We ran GGA-PBEsol on CuGdO2 [P63/mmc, No. 194] (at 3 GPa) and found that its lowest optical phonon at the zone centre (negative if imaginary) is 23.71 cm⁻¹.
We ran HSE on Ca4TeSeF4 [Cmmm, No. 65] (+2% biaxial strain in the (001) plane) and found that its lowest optical phonon at the zone centre (negative if imaginary) is 52.21 cm⁻¹.
We ran r²SCAN on HgPdTl2Cl6 [C2/m, No. 12] (+4.5% shear strain between [001] and [010]) and found that its lowest optical phonon at the zone centre (negative if imaginary) is 26.72 cm⁻¹, its mean electronic relative permittivity is 4.029 and its long-wavelength refractive index (mean over directions) is 2.007.
We ran GGA-PBEsol on Ni2Nb [P6/mmm, No. 191] (at 12 GPa) (remark: doubtful) and found that its lowest optical phonon at the zone centre (negative if imaginary) is -31.51 cm⁻¹.
We ran r²SCAN on Ga2Al2AsP3 [P3m1] and found that its lowest optical phonon at the zone centre (negative if imaginary) is 62.54 cm⁻¹.
We ran HSE on YCa2S3 [P-3m1, No. 164] (+3% uniaxial strain along [0001], other dimensions held) and found that its lowest optical phonon at the zone centre (negative if imaginary) is 111.0 cm⁻¹.
When BSiPN4 [R3, No. 146] is calculated with PET-MAD-S 1.6+D3(BJ) (machine-learned potential), the lowest optical phonon at the zone centre (negative if imaginary) is 193.4 cm⁻¹.
We ran PET-OMat-S+D3(BJ) (machine-learned potential) on ordered Ti2Ni2InSb0.5P0.5 [I-4, No. 82] and found that its lowest optical phonon at the zone centre (negative if imaginary) is 103.0 cm⁻¹.
We ran optB88-vdW on MoNb2Hf [P4/mmm, No. 123] and found that its lowest optical phonon at the zone centre (negative if imaginary) is 99.81 cm⁻¹.
When PbSn2Ca3Se6 [C2/m, No. 12] is calculated with SevenNet-0 (machine-learned potential), the lowest optical phonon at the zone centre (negative if imaginary) is 23.34 cm⁻¹.
When InGa2Al3As4Sb2 [Cm] (-3% uniaxial strain along [100]) is calculated with PET-OMAD-S (machine-learned potential), the lowest optical phonon at the zone centre (negative if imaginary) is 37.14 cm⁻¹.
We ran GGA-PBEsol on InTaO4 [C2/m] (on the lattice of InVO4) and found that its lowest optical phonon at the zone centre (negative if imaginary) is -69.51 cm⁻¹, its mean electronic relative permittivity is 3.843 and its long-wavelength refractive index (mean over directions) is 1.960.
When RuMgGe2O6 [C2/m, No. 12] (on the lattice of MgRuPb2O6) is calculated with MACE-MPA-0 (machine-learned potential), the lowest optical phonon at the zone centre (negative if imaginary) is -108.4 cm⁻¹.
When NiCoLaAs2 [I-4m2, No. 119] (-2% uniaxial strain along [001]) is calculated with HSE (remark: doubtful), the lowest optical phonon at the zone centre (negative if imaginary) is 89.01 cm⁻¹.
When Pb2ZnZr [P4/mmm, No. 123] (at 1.5 GPa) is calculated with HSE12s+SOC, the lowest optical phonon at the zone centre (negative if imaginary) is 54.90 cm⁻¹.
We ran HSE on ordered In0.25Al0.75As0.5Sb0.5 [R3m, No. 160] and found that its lowest optical phonon at the zone centre (negative if imaginary) is 43.11 cm⁻¹.
When La2Ag2O5 [C2/m] (at 4 GPa) is calculated with PET-OMAD-S (machine-learned potential), the lowest optical phonon at the zone centre (negative if imaginary) is 63.43 cm⁻¹.
When Sr4Ga2Al [R-3m] is calculated with GGA-PBEsol, the lowest optical phonon at the zone centre (negative if imaginary) is 67.35 cm⁻¹, the resistivity from phonons at 300 K (in the basal plane) is 112.7 μΩ cm, the resistivity from phonons at 300 K (along c) is 127.4 μΩ cm, the electron-phonon coupling constant λ is 0.594 and the electrons' mean free path at 300 K is 2.609 nm.
When WMoIrCo [Pmmm] is calculated with GGA-PBEsol, the lowest optical phonon at the zone centre (negative if imaginary) is 127.2 cm⁻¹.
We ran GGA-PBEsol on AuMoZrHf [F-43m, No. 216] and found that its lowest optical phonon at the zone centre (negative if imaginary) is 121.1 cm⁻¹, its electron-phonon coupling constant λ is 0.409 and its electrons' mean free path at 300 K is 5.232 nm.
We ran SevenNet-l3i5 (machine-learned potential) on Zn3Be3S2Se4 [Cm, No. 8] and found that its lowest optical phonon at the zone centre (negative if imaginary) is 59.42 cm⁻¹.
We ran SevenNet-l3i5 (machine-learned potential) on Ga6PdY [P4/mmm, No. 123] and found that its lowest optical phonon at the zone centre (negative if imaginary) is -55.19 cm⁻¹.
When LuTaO4 (lutetium tantalate) [I-4m2, No. 119] is calculated with GGA-PBEsol, the lowest optical phonon at the zone centre (negative if imaginary) is 30.01 cm⁻¹, the mean electronic relative permittivity is 4.518, the long-wavelength refractive index (mean over directions) is 2.126 and the birefringence (extraordinary less ordinary index) is -0.096. Experimentally, LuTaO4 (M'-type fergusonite, P2/a, P2/c) has an electronic permittivity of 4.18 (ceramic, 300 K, infrared reflectivity fit).
When CoCa2O3 [Immm, No. 71] is calculated with HSE, the lowest optical phonon at the zone centre (negative if imaginary) is 160.4 cm⁻¹.
We ran EAM (force field) on AgNi7 [Fm-3m, No. 225] and found that its lowest optical phonon at the zone centre (negative if imaginary) is 97.01 cm⁻¹.
When ZnN6 [P21/c] (+1% biaxial strain in the (001) plane) is calculated with r2SCAN+D3(BJ), the lowest optical phonon at the zone centre (negative if imaginary) is 31.28 cm⁻¹.
We ran GGA-PBEsol on Sr4Te3 [R-3m, No. 166] (at 1.5 GPa) and found that its lowest optical phonon at the zone centre (negative if imaginary) is 41.67 cm⁻¹.
We ran PET-OMAD-S (machine-learned potential) on Ga2AlB2Sb5 [R3m] and found that its lowest optical phonon at the zone centre (negative if imaginary) is 31.38 cm⁻¹.
When ordered Al0.4In0.2Ga0.4As [Cm, No. 8] (+1.2% biaxial strain in the (010) plane) is calculated with PET-OMAD-S+D3(BJ) (machine-learned potential), the lowest optical phonon at the zone centre (negative if imaginary) is 46.65 cm⁻¹.
When hexagonal gallium phosphide (-1.5% biaxial strain in the (10-10) plane) is calculated with GGA-PBEsol, the lowest optical phonon at the zone centre (negative if imaginary) is 69.65 cm⁻¹.
When tetragonal yttrium niobate [I41/a, No. 88] (+1.5% uniaxial strain along [001], other dimensions held) is calculated with GGA-PBEsol, the lowest optical phonon at the zone centre (negative if imaginary) is 98.51 cm⁻¹, the mean electronic relative permittivity is 4.814, the long-wavelength refractive index (mean over directions) is 2.194 and the birefringence (extraordinary less ordinary index) is -0.063.
We ran r²SCAN on ZnRb2F6 [Fm-3m, No. 225] (on the lattice of Rb2HgF6) and found that its lowest optical phonon at the zone centre (negative if imaginary) is 74.64 cm⁻¹.